First-principles data

| compound | symmetry | system | expt. | method | remark | result |
|---|---|---|---|---|---|---|
| Cs1 Fe1 O2 | C2/c | - | - | r2SCAN+U | - | calculated band gap 2.90 eV |
| C1 In1 Lu3 | Cmcm | - | - | r2SCAN meta-GGA | - | net moment 0.19 μB per atom |
| AgAlS₂ (silver aluminum sulfide) | P3m1 | - | - | r2SCAN meta-GGA | - | net moment 0.00 μB per atom |
| Hf2 O5 Ti1 | P2₁/c | - | - | r2SCAN+U | - | density 8.35 g/cm³; energy above competing phases 66 meV/atom |
| N3 Ta1 Zr2 | P6₃/mmc | - | - | r2SCAN meta-GGA | - | net moment 0.00 μB per atom |
| Cu1 N3 Zr2 | Immm | (011) slab | - | r2SCAN meta-GGA | - | surface energy 1.17 J/m² |
| Al1 Mn6 Nb2 Ti3 | P3̄m1 | - | - | r2SCAN meta-GGA | - | net moment 0.00 μB per atom |
| Al12 Na10 Ni7 O36 | C2/m | - | - | HSE06 hybrid DFT | - | energy of formation -2.15 eV per atom |
| EuTa2S6 | I4/mmm | - | - | r2SCAN meta-GGA | - | density 4.89 g/cm³; energy above competing phases 179 meV/atom; cohesive energy 5.21 eV/atom; states at Fermi level 0.42 per eV per atom |
| zinc-blende lithium fluoride | F4̄3m | - | LiF (Fm-3m): volume 8.17 Å³/atom (diffraction) | r2SCAN+rVV10 | - | volume 9.8 Å³ per atom |
| B1 Ca10 Cr6 O26 | P1̄ | (001) slab | - | r2SCAN meta-GGA | perhaps lowered by a distortion | surface energy 0.58 J/m² |
| Au2 Cu3 Ti1 | Cmce | - | - | r2SCAN meta-GGA | - | volume 14.2 Å³ per atom |
| Al2 Co1 Si2 | C2/m | - | - | PBEsol+DMFT at 600 K with a fixed double counting, paramagnetic | - | paramagnet's gap by DMFT 0.0 eV; mass enhancement by DMFT 1.09; electronic heat capacity coefficient γ by DMFT, per formula unit 3.7 mJ/(mol K²); largest instantaneous local moment along one axis by DMFT 1.30 μB; paramagnet's largest lasting local moment along one axis by DMFT 0.06 μB |
| KCN (potassium cyanide) | P4/mmm | - | - | r2SCAN meta-GGA | - | volume 25.2 Å³ per atom |
| Na1 O6 Ru1 Sn1 Sr1 | P2₁ | - | - | HSE06 hybrid DFT | - | calculated least direct gap 1.98 eV; density 5.88 g/cm³; energy above competing phases 68 meV/atom |
| HgCdTe2 | R3m | - | - | r2SCAN+rVV10 | - | density 6.80 g/cm³; energy above competing phases 4 meV/atom; cohesive energy 2.10 eV/atom |